Within r2SCAN+D4, monoclinic Bi₂S₃ (bismuth sulfide) [C2/m] is found to have a heat of formation of -0.40 eV/atom. In experiments on Bi2S3 (Pnma), the formation enthalpy is -143 kJ/mol.
Within r²SCAN, CuAu-I-type PdMn is found to have a mean atomic volume of 14.7 Å3/atom. Experiment gives it a volume of 14.84 Å³/atom (diffraction).
trigonal Ga₂MgAs₂Te₂S₂ [P3̄m1] was studied in r2SCAN with spin-orbit coupling, where its energy gap at the r²SCAN level with spin–orbit interaction equals 0.00 eV.
Within r2SCAN+rVV10, tetragonal La₄As₃ [I4/mmm] is found to have a heat of formation of -1.55 eV/atom.
hexagonal Hf₃MgN₄ [P6₃/mmc] was studied in r²SCAN, where its compression modulus equals 231 GPa.
The (101) facet of monoclinic PtSiS₃ [C2/m] was studied in r2SCAN+rVV10, where its specific surface energy equals 0.19 J/m2.
Within r²SCAN, monoclinic Sc₃CS₂ [C2/m] is found to have a net spin moment of 0.00 μB per atom.
Within Boltzmann equation in PET-MAD, on a structure that the potential relaxed and DFT didn't, Bi2MgO6 [P42/mnm] (temperature: 300, grain: 50) is found to have a mean lattice thermal conductivity κL at 300 K (BTE, machine learning potential) of 13.19 W/mK, a lattice thermal conductivity (LTC) along the highest-LTC direction, MLFF-based BTE, 300 K of 13.68 W/mK, a MLIP-BTE phonon thermal conductivity at 300 K, minimised over all directions of 12.21 W/mK, a MLIP-based Boltzmann-transport lattice thermal conductivity anisotropy (highest/lowest direction) at 300 K of 1.12, a Tr(κL)/3 of the isotope-pure crystal at 300 K from the phonon Boltzmann equation with an ML interatomic potential of 13.23 W/mK and a mode-averaged relative phonon linewidth ⟨Γ/ω⟩ (MLFF + BTE, 300 K) of 1.27 %.
Within HSE06, KNa8V3O3S9 [Cmc21] is found to have a net spin moment of 0.00 μB per atom.
MgBeSn2P4 [I-4] was studied in a model fitted to full electron-phonon transport (PBEsol, on bands fitted to HSE06's, with spin-orbit coupling), where its maximum power factor S²σ with electrons as carriers equals 18 μW/(cm K²).
Na2SiC2O4F6 [P-3m1] was studied in r2SCAN+rVV10, where its net spin moment equals 0.00 μB per atom.
monoclinic TcMoLaBaO₆ [Pc] was studied in r2SCAN+U, where its heat of formation equals -2.71 eV/atom.
tetragonal SrSe₂ [I4/mcm] was studied in r2SCAN+rVV10, where its heat of formation equals -1.58 eV/atom.
Within r²SCAN, the (010) surface of Mg2PbN [Cmcm] is found to have an electron work function of 4.29 eV.
Within PBEsol, the (101̄2) facet of hexagonal NbDyB₄ [P6/mmm] is found to have a specific surface energy of 2.76 J/m2.
monoclinic Au₃HfSc₂ [P2₁/m] (spin-unpolarized) was studied in r²SCAN, where its mean atomic volume equals 19.8 Å3/atom.
Within r2SCAN+rVV10, rhombohedral CsSnCl₃ (cesium tin chloride) [R3c] is found to have a modulus of elasticity in shear of 4 GPa and an elastic modulus of 10 GPa.
Within r²SCAN, the (11-2) surface of Cu4AlSi [C2/m] is found to have an electron work function of 4.71 eV.
Within r²SCAN, tetragonal CdCsIBr₂ [P4/mmm] is found to have a net spin moment of 0.00 μB per atom.
tetragonal AlMnSi [P4/nmm] was studied in r²SCAN, where its calculated density equals 4.37 g/cm³, its signed distance to the hull of all other phases (positive above) equals 40 meV per atom, its E_coh per atom equals 4.11 eV/atom and its D(EF) equals 0.30 per eV per atom.
ScGaAs2 [Pmc21] was studied in r²SCAN, where its maximum thickness-mode coupling k_t² for longitudinal bulk acoustic waves equals 17.7 %, its highest longitudinal piezoelectric stress constant equals 1.16 C/m2, its max. clamped-film piezoelectric constant e31,f equals 2.09 C/m2, its highest longitudinal piezoelectric g constant equals 458.7 mV m/N, its max. harvester FoM e31,f²/ε equals 22.4 GPa and its highest piezoelectric coupling k² for thickness-shear vibration equals 46.3 %.
Within r²SCAN, rhombohedral WTiMgO₆ [R3] is found to have a heat of formation of -2.78 eV/atom.
monoclinic LaNdO₄ [Cm] was studied in DD-r2SCANH (remark: 4f levels left out), where its bandgap difference (lowest direct − fundamental, DD-r2SCANH) equals 0.11 eV.
Within ensemble Monte Carlo (on r2SCAN's valleys corrected by HSE06), orthorhombic Mg₃GeSe₄ [Cmmm] (bands: hse06, direction: fastest, kelvin: 300, field: 100, length: 50) (remark: with imaginary phonons left out, with couplings borrowed from higher states) is found to have a peak electron drift velocity of 1.21 10⁷ cm/s, an E-field to attain 90% of max. electron velocity of 88 kV/cm, an electron vd (100 kV/cm) of 1.17 10⁷ cm/s, an average carrier energy for electrons under a 100 kV/cm applied field of 0.225 eV, an average electron velocity over the first 50 nm at 100 kV/cm of 1.17 10⁷ cm/s and an electron drift mobility in the field direction from Monte Carlo simulation of 160 cm²/(V s).
rhombohedral Sn₆TlZn₇K₃Sb₁₀ [R3c] (temperature: 300) was studied in Boltzmann equation in r2SCAN, where its Tr(κL)/3 (r2SCAN, T = 300 K) equals 0.31 W/mK, its lowest principal lattice thermal conductivity at 300 K from the phonon Boltzmann equation with r2SCAN force constants equals 0.30 W/mK, its κL,max/κL,min at 300 K (r2SCAN, BTE) equals 1.02, its mean fractional phonon linewidth at T = 300 K from r²SCAN Boltzmann transport calculations equals 6.50 % and its coherence fraction κC/(κP + κC) at 300 K from r2SCAN BTE calculations equals 47.00 %.
tetragonal AlAcLi₂S₄ [I4̄2m] was studied in time-dependent r2SCAN, where its main peak position of the TDDFT energy-loss function equals 19.5 eV.
Within r2SCAN+rVV10, TlReO4 [I41/a] is found to have a heat of formation of -1.66 eV/atom.
The (201) facet of tetragonal CaGeN₂ [P4₁2₁2] was studied in r²SCAN (remark: may be polar), where its specific surface energy equals 1.29 J/m2.
The (101) facet of monoclinic LaAsO [P2₁/m] was studied in r²SCAN, where its specific surface energy equals 0.75 J/m2.
Within r²SCAN, tetragonal AlRh₄Mg₃ [I4₁/amd] is found to have a calculated band gap of 0.00 eV.
tetragonal NbSrO₃ [I4/mcm] was studied in r²SCAN, where its minimum ħω_p over polarizations equals 4.65 eV, its ratio of the second-largest to the largest principal plasma energy equals 0.97, its solar absorptance αs (flat surface) equals 37 %, its T_vis (daylight, 10 nm thick film) equals 96 %, its −Re(ε)/Im(ε) at a wavelength of 633 nm equals 3.08 and its optical reflectance for 633 nm light equals 73 %.
Within PBEsol, tetragonal ZnCu₂Pt₃H₂ [P4/mmm] is found to have a net spin moment of 0.00 μB per atom.